PET-OMat-S (machine-learned potential) predicts that HfFe5 in F-43m, #216 has a formation energy of -0.13 eV per atom.

HSE06+BSE gives C2ClNO in P-1, #2 (at 0.5 GPa) a binding energy of the lowest direct exciton of 3.882 eV and an energy of the lowest bright exciton of 3.521 eV.

LDA gives Ge3Sc2Se3Te3 in R3m, #160 (at 2 GPa) a density of states within about 0.4 eV of the Fermi level of 0.241 states/eV per atom.

MEAM (force field) gives CoNi7 in Fm-3m a volume of 11.0 Å³ per atom.

In experiments on HfO2 (P21/c), the band gap is 5.9 eV. QSGW predicts that cotunnite hafnium dioxide has a calculated band gap of 5.74 eV.

N12 gives C9H4Cl3IO in P-1, #2 a hole mass (harmonic mean over directions) of 2.706 m_e.

PBEsol predicts that Cs2Rb2KCuSb2 in R-3m, #166 (+2% biaxial strain in the (10-10) plane) has a calculated band gap of 0.68 eV.

rSCAN predicts that Ir3Pt9Al4 in Amm2, #38 has a density of states within about 0.4 eV of the Fermi level of 0.603 states/eV per atom.

r2SCAN+rVV10 predicts that Sc6MnAs2 in P-62m, #189 has a density of states within about 0.2 eV of the Fermi level of 0.665 states/eV per atom.

PBEsol gives Mg2VPN4 in Fmm2, #42 a density of 3.509 g/cm³, a mean distance to the nearest neighbour of 1.806 Å, a lattice constant a of 6.253 Å, a lattice constant b of 6.256 Å, a lattice constant c of 9.026 Å and a mean distance from the V site to its 4 nearest neighbours of 1.954 Å.

BEEF-vdW gives CdHfF6 in P-3, #147 (remark: doubtful: it includes the strain energy of another functional's geometry) a formation energy of -3.18 eV per atom.

As measured, C10H5F5Fe (P21/m) at ambient pressure has a volume of 10.81 Å³/atom (100 K, diffraction). rVV10 predicts that C10H5F5Fe in P2_1/m, #11 (at 2 GPa) has a volume of 9.4 Å³ per atom.